With DFT-r2SCAN, we obtain for VW4Sn [Amm2] an average distance between W and its 8 nearest neighbours of 2.758 angstrom. With MS-B86bl, we obtain for a two-dimensional crystal of monoclinic ZrTeS4 [C2/m] (5-layer) a CBM depth below vacuum of 4.57 eV. Calculations on the Hg(Cu) defect in monoclinic Na4AgCuP2 [C2/m] (site fraction 1/4) with TASK yield a calculated max. energy gap near EF of 1.059 eV and a calculated highest occupied to lowest unoccupied eigenvalue gap of 0.000 eV. Calculations on Co2P2O7 [C2/m] with HSE12s yield a maximum atom-resolved spin moment of 2.799 μ_B. Calculations on monoclinic ordered Ge1.5Si15.5Ga [Cm] (near pair) with DFT-r2SCAN (remark: doubtful) yield a defect–defect interaction energy (negative if attractive) of 0.067 eV. With r2SCAN0, we obtain for Pu substituting for U in K2UO4 [I4/mmm] (1 in 5) a calculated highest occupied to lowest unoccupied eigenvalue gap of 3.987 eV, a total spin magnetic moment of the cell of 2 μ_B and a maximum atom-resolved spin moment of 1.843 μ_B. Calculations on triclinic ordered GaAlSTe1.5Se0.5 [P1] with MS2 (remark: doubtful: it includes the strain energy of another functional's geometry) yield an E_mix (ref. GaAlSSe2 and GaAlSTe2, both Cc) of 9.889 meV atom⁻¹. With AM05, we obtain for a neutral Ti vacancy (site 2 of 2) in Ti6GaSi [P-6m2] (24-atom cell, from the pure elements) (remark: doubtful: it includes the strain energy of another functional's geometry) a formation energy E_f of 2.02 eV. Calculations on Si substituting for In (next to 3 S and 3 Se) in In4Se3S2 [C2/m] (1 in 12) with DFT-PBEsol yield a DOS within ~0.4 eV of EF of 0.246 states/eV per atom. With HSE12, we obtain for the neutral Vac(S) defect (site 1 of 2) in monoclinic Sn4AsSeS2 [P2/m] (32-atom supercell) a DOS within ~0.4 eV of EF of 0.223 states/eV per atom. Calculations on a (10-10)-oriented surface of rhombohedral Ti3W3Al2 [R32] (t_film = 6.1 Å) with r2SCAN+SOC yield a WF of 4.02 eV. With DFT-r2SCAN, we obtain for wolframite-type magnesium molybdate [P2/c] a unit cell dimension a of 4.683 angstrom, a b-axis length of 5.693 angstrom and a unit-cell edge length c of 4.888 angstrom. Calculations on CaCdPH [P63mc] with DFT-HSE06 yield a calculated lowest direct band-gap energy E_dir of 2.307 eV and a hole effective mass mh* harmonically averaged over directions of 0.658 mₑ. Calculations on orthorhombic Ag2Ga3Sn3 [C222] with DFT-HSE06 (remark: doubtful: it relaxed to a cell whose proportions differ from the given one's by over 8%) yield an E_f of 0.13 eV/atom. Calculations on P substituting for O in Fe2O3 [R-3c] (1 in 24) with DFT-HSE06 (remark: doubtful: the cells may be in different spin or electronic states, so their differences needn't come from the stated change) yield a total spin magnetic moment of the cell of 57 μ_B. Calculations on Ti2TaSn [P4/mmm] with DFT-r2SCAN yield a DOS within ~0.2 eV of EF of 0.636 states/eV per atom and a Fermi velocity averaged over the Fermi surface of 3.864 10⁵ m/s. Calculations on davemaoite (calcium metasilicate) [Pm-3m] with DFT-r2SCAN yield a unit cell dimension a of 3.571 angstrom. With DFT-PBEsol, we obtain for In substituting for Ge in Cu2ZnGeTe4 [I-42m] (1 in 4) a substitution energy of -0.58 eV. With MVS, we obtain for the neutral Zr(i) defect in trigonal LiZrMn2Se6 [P-3m1] (30-atom supercell) a DOS within ~0.4 eV of EF of 0.360 states/eV per atom, a spin polarization around the Fermi energy of 75.16 %, a total spin magnetic moment of the cell of 24.12 μ_B and a maximum atom-resolved spin moment of 4.188 μ_B. With DFT (LDA), we obtain for rhombohedral LaY3Zn3Ga [R3m] (remark: doubtful: it includes the strain energy of another functional's geometry) an E_f of -0.39 eV/atom. With DFT-r2SCAN, we obtain for the Bi(Te) defect (next to 1 Cd and 3 Hg) in rhombohedral ordered Cd0.75Hg0.25S0.5Te0.5 [R3m] (site fraction 1/8) (remark: doubtful: the moment doesn't fit the electron count, so bands are partly filled on this k-mesh) a total spin magnetic moment of the cell of 0.630 μ_B and a maximum atom-resolved spin moment of 0.151 μ_B. With DFT (LDA), we obtain for a (110)-cut slab of Ti2FeIn (film thickness ~8 Å, plane indexed on the ordered lattice) a WF of 4.60 eV. Calculations on the Ga(Cd) defect (site 4 of 4) in monoclinic ordered Cd0.8Hg0.2Se0.2Te0.8 [Cm] (site fraction 1/12) with MS-PBEl (remark: doubtful: it includes the strain energy of another functional's geometry) yield a substitution energy of 0.82 eV. With HSEsol, we obtain for a (100)-oriented surface of tetragonal CaFeNiAs2 [I-4m2] (t_film = 7.9 Å) (remark: not the ground state) a magnetic moment of 0.60 Bohr magnetons per atom. Calculations on a (110)-oriented surface of monoclinic wolframite scandium niobate (t_film = 11.0 Å) with MACE-MPA-0+D3(BJ) (machine-learned potential) yield a surface energy per unit area of 1.66 J/m². With DFT-PBEsol, we obtain for trigonal K2O (potassium monoxide) [P-3m1] (remark: doubtful) a volume of 29.9 Å³/atom. In the lab, K2O (Fm-3m) shows a volume of 22.22 Å³/atom (diffraction). Calculations on a neutral Nb vacancy (site 4 of 4) in TaNb7N5 [Amm2] (26-atom cell, from the pure elements) with PET-OMat-S (machine-learned potential) yield a formation energy E_f of 2.09 eV. With HSE06+D3, we obtain for Si substituting for As in AsOF [Pna21] (1 in 8) a unit cell dimension a of 6.222 angstrom, a b-axis length of 7.784 angstrom, a unit-cell edge length c of 4.568 angstrom, an avg. dopant–NN distance (3 neighbors) of 1.626 angstrom and a change in average atomic volume of 0.646 %. Calculations on the (10-10) surface of Cs2SrMnBr6 [P-3m1] (20.0 Å film) with DFT-HSE06 yield a CBM depth below vacuum of 1.58 eV. With DFT-PBEsol, we obtain for a (010)-oriented surface of monoclinic BiSb3Te6 [P2_1/m] (t_film = 8.5 Å) a mean nearest-neighbour (NN) spacing of 2.856 angstrom, a slab thickness d between the centres of the outermost atoms of 7.731 angstrom and a minimum nearest-neighbour distance of 2.800 angstrom. With DFT-PBEsol, we obtain for IrCo7 [R-3m] a magnetic moment of 1.45 Bohr magnetons per atom. Calculations on the neutral Ni(i) defect in hexagonal Y8Ni [P-62m] (27-atom supercell) with DFT-HSE06 yield a DOS within ~0.4 eV of EF of 0.924 states/eV per atom.